Simulation summary

crystal & symmetry & system & method & remark & formation enthalpy [eV/atom] & experimental value \\
\hline
hexagonal C2NbTa & P-6m2 & - & DFT (PBE) & - & -0.22 & - \\
trigonal Pt4S3Se4Te & P3m1 & - & PET-OMat-S (machine-learned potential) & doubtful: it includes the strain energy of another functional's geometry & -0.34 & - \\
tetragonal As4HgNa4Zn3 & I-42m & - & r2SCAN meta-GGA & - & -0.46 & - \\
hexagonal BrCo2P & P-6m2 & - & DFT-LDA & doubtful: it includes the strain energy of another functional's geometry & -0.36 & - \\
B11 ZrAg & P4/nmm & - & r2SCAN meta-GGA & - & -0.13 & - \\
Al5PAs4 & Imm2 & - & DFT (PBE) & - & -0.51 & - \\
monoclinic S4Se2Sn2Ti & Cm & - & PBE+D3(BJ) & - & -0.69 & - \\
pyrite-type AuSb2 & - & - & r2SCAN meta-GGA & doubtful: it includes the strain energy of another functional's geometry & -0.07 & formation enthalpy = -16.2 kJ/mol (298 K, solution calorimetry in liquid Sb) \\
rhombohedral AlGa3O12Sc4 & R3 & - & DFT (PBE) & doubtful: it includes the strain energy of another functional's geometry & -2.75 & - \\
tetragonal As4In5Sb & I-4m2 & - & PET-MAD-S 1.6+D3(BJ) (machine-learned potential) & - & -0.32 & - \\
Janus PtSSe & P3m1 & - & DFT-LDA & doubtful: it includes the strain energy of another functional's geometry & -0.43 & - \\
monoclinic Se4SnTi & P2_1/m & two-dimensional crystal, 1 layer & MACE-MPA-0 (machine-learned potential) & doubtful: it includes the strain energy of another functional's geometry & -0.70 & - \\
BaCaSn2O6 & I-42m & - & DFT (PBE) & - & -2.15 & - \\
monoclinic HfSe4Sn & C2/m & - & PET-OMAD-S (machine-learned potential) & doubtful: it includes the strain energy of another functional's geometry & -0.79 & - \\
NbS4Se4W3 & - & two-dimensional crystal & DFT-LDA & doubtful: it includes the strain energy of another functional's geometry & -0.81 & - \\
monoclinic Si4Ti3Zr & Pm & - & DFT-LDA & - & -0.89 & - \\